DFT results

- TaN (P6̄2m, No. 189): r2SCAN meta-GGA atomic volume 11.4 A^3/atom [measured: volume = 11.34 Å³/atom (diffraction)]
- TaV₅ (Cmmm, No. 65): r2SCAN meta-GGA atomic volume 14.1 A^3/atom
- Ti₆InSb₂ (P6̄2m, No. 189): r2SCAN meta-GGA atomic volume 19.0 A^3/atom
- ZrAl₂ (P6/mmm, No. 191): DFT (PBEsol) atomic volume 17.7 A^3/atom